(NH4)2Mn(H2P2O7)2·2H2O (P-1): calculated and measured properties

### Volume
| source | value | notes |
|---|---|---|
| lab | 9.83 Å³/atom | diffraction |
| r²SCAN+U+rVV10 | 9.34 Å³/atom | calculated |